vdW-DF3-opt1 gives beta-molybdenum disilicide (P6222, #180) a volume of 13.5 Å³/atom. In experiments on MoSi2 (I4/mmm), the volume is 13.42 Å³/atom (diffraction).